Calculated properties

| Formula | Symmetry | Case | Theory | Remark | Result | expt. |
|---|---|---|---|---|---|---|
| BaCaAu2Sb2 | P-3m1 | - | DFT-HSE06 | - | atomic volume 28 A^3/atom | - |
| VIr2Ni2 | C2/m | - | DFT-r2SCAN | without LO-TO splitting | highest-frequency Γ mode without LO–TO splitting 233 cm⁻¹ | - |
| TlCdRhCl6 | #149 | +1% biaxial strain in the (10-10) plane | SCAN+rVV10 | - | theoretical bandgap energy 2.1 eV | - |
| In2O3 | #51 | - | DFT-r2SCAN | - | atomic volume 13 A^3/atom | In2O3 (R-3c): volume = 12.61 Å³/atom (diffraction) |
| Ba2Ag2SeTeBr2 | #99 | - | PET-MAD-S 1.6+D3(BJ) (machine-learned potential) | - | bulk elastic modulus 34 GPa | - |
| F | #176 | at 2 GPa | r2SCAN+D3(BJ) | - | theoretical Eg (direct) 4.029 eV | - |
| CdSbSe3 | #148 | - | r2SCAN+D3(BJ) | - | atomic volume 28 A^3/atom | - |
| ZnCdSSe | #8 | -1% biaxial strain in the (001) plane | DFT-r2SCAN | - | E(ε) − E(0) 1.273 meV per atom; average in-plane stress (tensile positive) -0.859 GPa | - |
| NaAg3HfS4 | #215 | - | r2SCAN+D3(BJ) | - | mean high-frequency relative permittivity 4.731; polarization-averaged long-wavelength refractive index 2.175; birefringence Δn (ne − no) 0.000 | - |
| MgZn2F6 | P-31m | at 8 GPa | HSE06+BSE | - | Eb (lowest direct exciton) 1.567 eV; photon energy of the first optically allowed exciton resonance 6.472 eV; real part of the complex refractive index at 589 nm with excitonic effects 1.531 | - |
| LaH2Br | #166 | - | HSE06+D3 | - | theoretical bandgap energy 3.2 eV | - |
| GeSi7 | #146 | - | GFN1-xTB (tight binding) | - | atomic volume 20 A^3/atom | - |
| MgHgZn2Se4 | #156 | on the lattice of MgHgZn2S4 | DFT-HSE06 | - | theoretical bandgap energy 1.8 eV | - |
| Mg2La3Zn | #65 | - | DFT-r2SCAN | - | total EPC strength λ 0.804; average distance an electron travels between collisions at 300 K 2.022 nm | - |
| AgCuAl | #187 | - | RPA@r2SCAN | - | E_form 0.0 eV atom⁻¹ | - |
| MgGaAlSeS2Te | #1 | - | rVV10 | - | E_form -0.9 eV atom⁻¹ | - |